| compound | space group | case | functional | result | experiment |
|---|---|---|---|---|---|
| hexagonal CsCdSb | No. 187 | - | DD-r2SCANH with spin-orbit coupling | calculated band gap 0.65 eV | - |
| rhombohedral Mn₂CrHf₂N₅ | No. 166 | - | r2SCAN+rVV10 | volume 11.5 Å³ per atom | - |
| trigonal ThOF₂ | No. 165 | - | r²SCAN | formation energy -4.35 eV per atom | ThOF2 (phase not stated): formation enthalpy -1665.2 kJ/mol (298 K) |
| hexagonal LuTiTaB₆ | No. 187 | - | r²SCAN | bulk modulus 251 GPa | - |
| monoclinic V₂O₂(OH)₃ | No. 8 | - | r²SCAN | density 3.56 g/cm³; cohesive energy 4.99 eV/atom | V2O2(OH)3 (häggite, C2/m): density 3.53 g/cm³ (from X-ray cell) |
| tetragonal LiCoO₂ | No. 141 | spin-restricted | r2SCAN+U | formation energy -1.55 eV per atom | LiCoO2 (R-3m): formation enthalpy -678.1 kJ/mol (powder, 298 K, high-temperature oxide melt drop solution calorimetry) |
| trigonal VPoCl₆ | No. 162 | - | r2SCAN with spin-orbit coupling in second variation | orbital moment of the most magnetic atom in r2SCAN -0.010 μB | - |
| orthorhombic Ba₂ScAlTe₂Se₃ | No. 36 | - | HSE | calculated band gap 1.56 eV | - |
| orthorhombic HgS | No. 62 | - | r2SCAN+rVV10 | lowest optical vibration at Γ 28 cm⁻¹; highest vibration at Γ, with the longitudinal shift 364 cm⁻¹ | - |
| cubic Li₂MgAg | No. 225 | - | GGA-PBE | volume 17.4 Å³ per atom | - |
| hexagonal MgS | No. 194 | - | HSE | calculated least direct gap 4.04 eV | - |
| rhombohedral Cs₂PbLa₂S₅ | No. 160 | - | r²SCAN | least direct gap in r2SCAN, from whose bands the model starts 2.02 eV | - |